compound  symmetry  case  experimental value  functional  remark  result
Zr4Hf2CP5  #156  -  -  SevenNet-0 (machine-learned potential)  -  energy of formation -1.28 eV per atom
Sn (tin)  #194  -  Sn (I41/amd): Young's modulus = 53.94 GPa (polycrystal, 298 K); Sn (tetragonal, I41/amd): shear modulus = 18 GPa (298 K)  DFT (LDA)  -  shear modulus (Hill average) 27.83 GPa; Young's modulus (Hill average) 69.47 GPa; elastic constant C11 85.79 GPa; elastic constant C12 29.13 GPa; elastic constant C13 21.85 GPa; elastic constant C33 96.79 GPa
Mo3W2Ta2  #12  -0.8% biaxial strain parallel to (001)  -  PET-OMat-S (machine-learned potential)  -  energy relative to the unstrained cell 2.179 meV/atom; mean in-plane stress, positive in tension -2.687 GPa
CdGeN2 (cadmium germanium nitride)  #187  -  -  r2SCAN+rVV10  -  density of states within about 0.2 eV of the Fermi level 0.517 states/eV per atom
Sr2GeMnO6  #164  at p = 6 GPa  -  DFT-PBEsol  not the ground state  hole mass (harmonic mean over directions) 2.622 m_e; largest spin moment on one atom 2.340 μB
Nb2TaCP2  #8  -  -  SevenNet-l3i5 (machine-learned potential)  without LO-TO splitting  top optical phonon 511 cm⁻¹
ordered Hf0.5Ti0.5O2  #4  -  HfTiO4 (orthorhombic alpha-PbO2 type, disordered, Pbcn): formation enthalpy = -2034 kJ/mol (powder, 298 K, oxide-melt solution calorimetry with tabulated oxide enthalpies)  DFT-PBEsol  -  energy of formation -3.37 eV per atom
ordered Ta0.75Nb0.25C  #221  -  -  revPBE  doubtful  density of states within about 0.2 eV of the Fermi level 0.342 states/eV per atom